DFT results

formula & symmetry & experiment & method & remark & magnetic moment [μ_B/atom] \\
\hline
HZr & Pm$\bar{3}$, no. 200 & - & PBEsol & - & 0.00 \\
Fe$_{4}$MnSi$_{3}$ & Cmcm, no. 63 & Fe4MnSi3 (alloy, P63/mcm): saturation moment per atom 0.9523 μB (20 K, vibrating-sample magnetometry) & r2SCAN & the magnetic order is undecided & 0.00 \\
CaLa4MgAg4 & P4/m & - & r2SCAN & - & 0.00 \\
Ba$_{2}$CoMnO$_{6}$ & P6$_{3}$mc, no. 186 & - & r²SCAN+U & - & 0.00 \\